Simulation summary

- tetragonal LaVO4, uniaxial ε_[100] = +2%, ε_⊥ = 0: TPSS calculated smallest valence-to-conduction band gap at the same k-point 3.193 eV
- W2SSeTe2 (space group P3m1, #156): evGW@r²SCAN calculated smallest valence-to-conduction band gap at the same k-point 1.668 eV
- RbRhS2 (space group R-3m, #166): HLE17 calculated smallest valence-to-conduction band gap at the same k-point 1.695 eV
- alpha-CdP2, at 3 GPa: DFT-PBEsol calculated smallest valence-to-conduction band gap at the same k-point 1.739 eV [experimental value: CdP2 (P43212) at ambient pressure: band gap = 2.02 eV (single crystal, 293 K)]
- BaBiSe2F (space group P4/nmm, #129), uniaxial strain ∥ [110]: +1.5%: DFT-HSE06 calculated smallest valence-to-conduction band gap at the same k-point 1.102 eV, E_strain 1.505 meV atom⁻¹, longitudinal stress in uniaxial tension (+) or compression (−) 1.242 GPa
- Y2C3N6 (space group C2/m), +1.2% biaxial strain in the (001) plane: DD-r²SCANH calculated smallest valence-to-conduction band gap at the same k-point 4.554 eV
- Ag2ZnBr2I2 (space group P1): DFT-HSE06 calculated smallest valence-to-conduction band gap at the same k-point 3.199 eV, G_Hill 5.98 GPa, Hill-averaged Young's modulus 15.53 GPa, ν (Hill average) 0.299, longitudinal acoustic velocity (polycrystalline average) 2.083 km/s, S-wave velocity of the polycrystalline material 1.116 km/s
- Ti3Sn2S3Se7 (space group P3m1, #156), using the Hf3Sn2S3Se7 cell parameters: DFT-HSE06 calculated smallest valence-to-conduction band gap at the same k-point 0.859 eV